At the r2SCAN+U level, Mg₄VO₅ (#166) shows a density of 4.01 g cm⁻³ and a formation energy ΔEcp relative to the most competing phases of 8 meV/atom. According to r²SCAN, Sc₆WO₁₂ (#148) has a magnetic moment per atom of 0.00 μB/atom. According to r²SCAN, ZnBe₂O₃ (#36) (temperature: 300) has a lattice contribution to the c-axis thermal conductivity at 300 K from Boltzmann transport theory at the r2SCAN level of 34.16 W/m-K. At the HSE level, Mg2AsI6Br (P-1) shows a cell volume per atom of 39.1 Å^3/atom. According to r2SCAN+rVV10, SnSO₄ (#11) has a cell volume per atom of 14.5 Å^3/atom. Experimentally, SnSO4 (Pnma) has a volume of 13.87 Å³/atom (diffraction). According to r²SCAN, Ba₂CaSc₂S₆ (#15) has a cell volume per atom of 24.4 Å^3/atom. At the r2SCAN's bands fitted to HSE06's (with spin-orbit coupling) level, SiC (#164) (temperature: 900, bands: hse06, carriers: holes, doping: 19) shows an input bandgap (HSE06+SOC) of 1.25 eV. According to r2SCAN+rVV10, CaPb₂SnSe₄ (#123) has a cell volume per atom of 27.9 Å^3/atom. According to r²SCAN, CsTaF₆ (#148) has a density of 4.90 g cm⁻³, a formation energy ΔEcp relative to the most competing phases of -64 meV/atom and a cohesive energy per atom of 5.28 eV per atom. At the HSE06, with r2SCAN's spin-orbit correction level, ZrTaN₃ (#148) (wavelength: 355, thickness: 2000, diameter: 80, bias: 5, gap: HSE06, bands: semilocal) shows a calculated absorber energy bandgap (Eg) in the photodiode of 2.65 eV. According to GGA-PBEsol, the (0001) surface of RhSn (P-62m) has an electron work function of 4.46 eV. According to r2SCAN+rVV10, PtSiS (Pca21) has a modulus of rigidity of 93 GPa and an E of 233 GPa. At the DD-RSH-CAM with spin-orbit coupling level, Sb(BO₃)(TeO₃) (#143) shows a calculated difference between the lowest direct and fundamental band gaps (E_dir − Eg) in DD-RSH-CAM of 0.02 eV. According to r2SCAN+rVV10, AgCuInGaTe₄ (#82) (temperature: 300) has a lattice contribution to the c-axis thermal conductivity at 300 K from Boltzmann transport theory at the r2SCAN level of 3.22 W/m-K. According to r2SCAN+rVV10, a Zn₂Sn₂As₃P(401̄) slab (#5) (remark: may be polar) has an E_surf of 0.93 J m-2. At the r2SCAN+rVV10 level, NaAgCd2B2S6 (P1) shows a formation energy per atom of -0.66 eV per atom.